First-principles data

| crystal | symmetry | case | theory | remark | result | measured |
|---|---|---|---|---|---|---|
| L12 Zr3Al | - | - | DFT-PBEsol | - | formation enthalpy -0.32 eV per atom | - |
| CsVBr3 | P63/mmc | on the lattice of CsCdBr3 | DFT (LDA) | - | maximum spin magnetic moment on a single atom 3.100 μ_B | unstrained CsVBr3 (CsNiCl3 type, P63/mmc): ordered moment 1.8 μB (for V, extrapolated to 0 K, neutron diffraction) |
| InAl2N3 | P3m1 | +1.5% biaxial strain in the (0001) plane | DFT-PBEsol | - | shear sound speed (polycrystalline) 4.215 km s⁻¹; ΘD (elastic) 604.9 K | - |
| Cu3Au-type NaPb3 | - | - | PBE+D3(BJ) | - | atomic volume 28.8 Å3/atom | volume 29.13 Å³/atom (diffraction) |
| 3C-silicon carbide | - | -1.2% biaxial strain in the (001) plane | DFT-PBEsol | - | longitudinal acoustic velocity (polycrystalline average) 12.22 km s⁻¹; shear sound speed (polycrystalline) 7.614 km s⁻¹; ΘD (elastic) 1153 K | unstrained SiC (3C, F-43m): Debye temperature 1200 K; unstrained SiC (cubic, F-43m): longitudinal speed of sound 11.2 km/s; unstrained SiC (phase not stated): transverse speed of sound 7.27 km/s |
| hexagonal diamond silicon | P63/mmc | +1.6% uniaxial strain along [11-20] | DFT-PBEsol | without LO-TO splitting | ω_max(Γ) 499 cm-1 | unstrained Si (4-layer polytype, P63/mmc): highest zone-centre phonon 516 cm⁻¹ (powder, Raman at room temperature) |
| rorisite (CaFCl) | P4/nmm | - | DFT-PBEsol | - | atomic volume 16.6 Å3/atom | volume 17.23 Å³/atom (diffraction) |
| rock-salt MgS | Fm-3m | +2% uniaxial strain along [001] | DFT-PBEsol | - | atomic volume 17.6 Å3/atom | unstrained MgS (Fm-3m): volume 17.61 Å³/atom (diffraction) |
| ZrC2 | P6/mmm | - | DFT-r2SCAN | doubtful | intraband plasma frequency ωp (E ∥ c) 6.737 eV | - |
| AlWCN | P3m1 | - | DFT-PBEsol | - | formation enthalpy -0.25 eV per atom | - |
| kotulskite (palladium monotelluride) | P63/mmc | -0.75% biaxial strain in the (0001) plane | DFT-r2SCAN | - | resistivity–mean free path product in the basal plane 13.58 10⁻¹⁶ Ω m²; ρλ product along [001] 7.197 10⁻¹⁶ Ω m²; strain energy 1.193 meV per atom; mean in-plane normal stress in the tension-positive convention -1.161 GPa | - |
| hexagonal lanthanum oxysulfide | - | +1.6% biaxial strain in the (0001) plane | DFT-PBEsol | - | me* 0.93 mₑ | - |